DFT results

Crystal; Symmetry; System; expt.; Theory; Remark; Highest optical phonon frequency at Γ [cm-1]
GaIn3Mg2O8; R-3m; under biaxial strain of -1.2% in the (11-20) plane; -; PBEsol; without LO-TO splitting; 621
PtTa; P4/nmm; -; -; PET-OMat-S (machine-learned potential); without LO-TO splitting; 186
ilmenite-type MgGeO3; -; -; highest zone-centre phonon 722 cm⁻¹ (powder, Raman and infrared spectroscopy); r²SCAN; without LO-TO splitting; 714
AlMn2B2 MAB phase; -; under biaxial strain of +3% in the (001) plane, other dimensions fixed; -; PBEsol; without LO-TO splitting; 843
Ni4PdCo; Cmmm; under biaxial strain of +0.75% in the (001) plane; -; EAM (force field); without LO-TO splitting; 291
PdAuMg; I4mm; -; -; PBEsol; without LO-TO splitting; 252
Zn2Mg3O5; C2/m; under biaxial strain of +0.75% in the (010) plane; -; MACE-MPA-0 (machine-learned potential); without LO-TO splitting; 517
AlYMgSi2; P3m1; -; -; r²SCAN; without LO-TO splitting; 367
MgHg4SeTe4; R3m; -; -; r²SCAN; without LO-TO splitting; 290
In5PAs2Sb2; R3m; -; -; r²SCAN; without LO-TO splitting; 304
BaSiN2; I-42d; +0.8% biaxial strain in the (110) plane; -; HSE06; without LO-TO splitting; 1000
SiSe2; P-3m1; on the lattice of SiS2; unstrained SiSe2 (bulk chain structure of edge-sharing tetrahedra, Ibam): highest zone-centre phonon 515 cm⁻¹ (Raman); vdW-DF-cx; without LO-TO splitting; 499
Pb5Mg; P-62m; -; -; HSE06; without LO-TO splitting; 115
SnGe2Se6; C2/m; in the unit cell of SnPt2Se6; -; r²SCAN+rVV10; without LO-TO splitting; 271
PbThRb2SeS3; Pm; in the unit cell of K2ThPbSeS3; -; r²SCAN; without LO-TO splitting; 281
NbTi2Se6; R-3; -; -; rVV10; without LO-TO splitting; 287